DFT results

| Crystal | Space group | Method | Result |
|---|---|---|---|
| AlBaGaSe4 | I222 | HSEsol | computed Eg 3.36 eV |
| YOF (yttrium oxyfluoride) | P21/c | an estimate of Ce³⁺'s light (r²SCAN+U ΔSCF and a learned potential's force constants, scaled to measurement) | estimated Eem (Ce³⁺, 5d→4f) 3.30 eV |